Calculated properties

Within DFT-r2SCAN, L12 ScAl3 in Pm-3m is found to have a volume of 17 Å³ per atom.
Within DFT-r2SCAN, CuYSe2 in No. 160 is found to have a volume of 24 Å³ per atom.
NiNb4Ge in No. 124 was studied in DFT-r2SCAN, where its volume equals 16 Å³ per atom.
PtYSb in No. 216 was studied in r²SCAN+rVV10, where its volume equals 24 Å³ per atom. Experimentally, PtYSb (F-43m) has a volume of 23.05 Å³/atom (diffraction).
Within DFT-r2SCAN, eitelite Na2MgC2O6 is found to have a volume of 10 Å³ per atom. Experiment gives it a volume of 10.54 Å³/atom (diffraction).
InLa3 in No. 194 was studied in DFT-PBE, where its volume equals 33 Å³ per atom. Measurements on InLa3 (Pm-3m) find a volume of 32.88 Å³/atom (diffraction).
Within DFT-r2SCAN, Ba2YNbO6 in I4/m is found to have a volume of 15 Å³ per atom. Experimentally, Ba2YNbO6 (Fm-3m) has a volume of 14.99 Å³/atom (diffraction).
Within DFT-r2SCAN, YCuS2 in R3m is found to have a volume of 21 Å³ per atom. In experiments on YCuS2 (Pnma), the volume is 21.06 Å³/atom (diffraction).